Calculated properties

Within DFT (PBEsol), CrVMoN3 (space group P3m1) (same cell size and shape as CrVZrN3) (remark: doubtful) is found to have a computed Eg of 0.0 eV.
Within BEEF-vdW, Pt4NiAg (space group P4/mmm) (FM ordering) is found to have a computed Eg of 0.0 eV.
Rh5Al3 (space group Cmmm) ((010) plane strained biaxially by +2%, remaining dimensions unchanged) was studied in HSE12, where its computed Eg equals 0.0 eV.
Within hybrid DFT (HSE06), CsNaBr2 (space group P4/nmm) ((001) biaxial strain, ε = -1.5%) is found to have a computed Eg of 5.0 eV.
Within hybrid DFT (HSE06), ZrMnO4 (space group P21/c) (at 1.5 GPa) is found to have a computed Eg of 2.4 eV.
Ag4Mg5Tl (space group P4/mmm) (+1.5% biaxial strain in the (001) plane) was studied in DFT (r2SCAN), where its computed Eg equals 0.0 eV.
NbC (space group F-43m) was studied in OFR2, where its computed Eg equals 0.0 eV. Experimentally, NbC (Fm-3m) has a band gap of 0 eV (a metal, no gap).
Within hybrid DFT (HSE06), Ag2HfTeO6 (space group R3) is found to have a computed Eg of 2.5 eV.
Li10SiP2Se12 (space group P42mc) (uniaxial strain ∥ [100]: +0.5%) was studied in DFT (r2SCAN), where its computed Eg equals 1.8 eV.
TiRhCu2 (space group I4/mmm) was studied in DFT (r2SCAN), where its computed Eg equals 0.0 eV.
Mo2As3 (space group C2/m) (+1.6% biaxial strain in the (001) plane, other dimensions held) was studied in hybrid DFT (HSE06), where its computed Eg equals 0.0 eV.
Zn2TiO4 (space group I4/mmm) was studied in hybrid DFT (HSE06), where its computed Eg equals 2.1 eV. In experiments on Zn2TiO4 (cubic inverse spinel, Fd-3m), the optical gap is 3.56 eV (direct Tauc plot, phase assigned within multiphase powder, diffuse reflectance Tauc plot).
Within hybrid DFT (HSE06), Pd2Ni2GeTi (space group P4mm) is found to have a computed Eg of 0.0 eV.
Ti3IrNi3Si5 (space group R3m) ((0001) biaxial strain, ε = +2%) was studied in DFT (r2SCAN), where its computed Eg equals 0.0 eV.
Cu2CoI4 (space group Fmm2) ((001) biaxial strain, ε = +2.25%) was studied in hybrid DFT (HSE06), where its computed Eg equals 2.4 eV.
Within vdW-DF2, Mg2Cd3S3Se2 (space group Imm2) is found to have a computed Eg of 1.4 eV.